HSE06 hybrid DFT predicts that GeTc$_2$O$_6$ (P$\bar{3}$1m) has a calculated E$_{gap}$ of 3.04 eV.
HSE06 hybrid DFT predicts that defect stannite zinc gallium selenide has a calculated E$_{gap}$ of 2.07 eV. In the lab, ZnGa2Se4 (I-42m) shows a band gap of 2.32 eV (defective stannite, single crystal, 298 K, optical absorption).
r2SCAN meta-GGA predicts that ZnTi$_3$N (Cmcm) has a formation energy per atom of -1.00 eV/atom.
r²SCAN+rVV10 predicts that RhVS3 (P21/c) has a total magnetic moment per atom of 0.00 μB/atom.